First-principles data

According to VASP (PBEsol with hybrid band edges), aluminum-doped 4H-SiC with a doping concentration of 10^18.7 cm⁻³, grown at 1600 °C, an anion share of 1 and a hydrogen pressure of 10^0 bar (remark: hydrogen from H2 or its compound with the anion, whichever gives it the lower chemical potential) has a log10 of the free hole concentration p in cm⁻³ of 16.39, an acceptor level EA of 0.354 eV, a log10 of the compensating charge concentration in cm⁻³ of 14.91 and a chemical-potential supersaturation of -0.497 eV. At the DFT-r2SCAN level, RhAl₃ in P6₃/mmc, no. 194 shows an E_f of -0.7 eV per atom. At the DFT-r2SCAN level, Ba₂Pd₂Pb in C2/c, no. 15 shows an atomic volume of 29 Å^3/atom. At the r2SCAN+rVV10 level, a (0001)-oriented surface of Sn₄As₃ in R3̄m, no. 166 shows a surface energy σ of 0.5 J m⁻². At the r2SCAN+rVV10 level, Sr₃Sn₄Se₇ in P2₁/c, no. 14 shows a mass density of 5.28 g/cm^3, a signed distance to the hull of all other phases (positive above) of 21 meV atom⁻¹ and an atomisation energy per atom of 4.03 eV per atom. At the DFT-r2SCAN level, NpBi₂ in Cmce, no. 64 shows a mass density of 11.48 g/cm^3, a signed distance to the hull of all other phases (positive above) of -52 meV atom⁻¹, an atomisation energy per atom of 3.49 eV per atom and a total density of states (TDOS) at EF of 0.38 per eV per atom. At the DFT-r2SCAN level, Na₄Mg₃Sb₂O₁₀ in P1, no. 1 shows a mass density of 4.27 g/cm^3, a signed distance to the hull of all other phases (positive above) of 16 meV atom⁻¹ and an atomisation energy per atom of 4.45 eV per atom. At the DFT code (PBEsol) level, Si: the Si(001) surface with 2 C and 1 O added, structure 738af2 shows an energy difference ΔE with respect to the starting configuration of -0.41 eV. According to r2SCAN+rVV10, W₂O₃Se₅ in Cc, no. 9 has a magnetic moment per atom of 0.0 Bohr magnetons per atom. According to r2SCAN+rVV10, the (100) surface of VPt in P4/mmm has a surface energy σ of 3.0 J m⁻². According to DD-r2SCANH, NaAlF4 in Cmcm has an energy by which the lowest direct gap exceeds the band gap with the DD-r2SCANH functional of 0.00 eV. At the PBE activation and segregation energies in a Korhonen-type stress, solute and void model level, Cu_(1−x)Zr_x (x = 0.1%) with 130 nm crystallites and Σ5(310) grain boundaries shows a log10 lifetime (h) of 6.39. According to VASP (PBEsol, Makov-Payne), threefold vacancy beside La in polar HfO2 at Δμ(O) = −2 eV (remark: Fermi level 2 eV below the conduction edge) has a ΔEf of 2.47 eV. Experiment gives CdZnSe2 (alloy, F-43m) a band gap of 2.1 eV (experimental value quoted from Adachi's 2009 compilation). At the GW (G₀W₀@r2SCAN) level, CdZnSe₂ in P4̄m2, no. 115 (start: r²SCAN) shows a calculated E_gap of 2.1 eV. According to r2SCAN+D4, TiTeSe in C2/m, no. 12 has an E_f of -1.1 eV per atom. At the r2SCAN+rVV10 level, a (1 0 0)-oriented surface of Ru₂TiSb in I4/mmm, no. 139 shows an E_vac − EF of 4.3 eV. According to DD-r2SCANH, CaAl₂O₄ in P2₁/m, no. 11 has a calculated E_gap of 8.7 eV. According to r2SCAN+rVV10, antiperovskite Rb3AuO in Pm-3m has an E_f of -0.7 eV per atom. According to the learned potential PET-MAD (on structures that it relaxed and DFT didn't), Hg₄OF₆ in P4₂/nmc, no. 137 (ion: F, by: vacancy) has a vacancy-mediated F migration barrier (MLIP) of 0.26 eV and an activation energy for fluorine migration in all three dimensions by the vacancy mechanism, from a machine-learned interatomic potential of 0.29 eV. At the r2SCAN+rVV10 level, Cs₃ZnCl₅ in I4/mcm, no. 140 shows a magnetic moment per atom of 0.0 Bohr magnetons per atom. At the DFT-r2SCAN level, a (1 0 0)-oriented surface of ScNiSi₃ in Cmmm, no. 65 (treated as non-magnetic) shows a surface energy σ of 1.6 J m⁻². According to r2SCAN+rVV10, a (0 0 1)-oriented surface of Zr₃V₂As₃ in P4/nmm, no. 129 has an E_vac − EF of 4.6 eV. At the DFT-r2SCAN level, SmOs₂Si₂ in I4/mmm, no. 139 shows an atomic volume of 17 Å^3/atom. According to DFT-r2SCAN, ScBeAlC₂ in P3m1, no. 156 has a magnetic moment per atom of 0.0 Bohr magnetons per atom.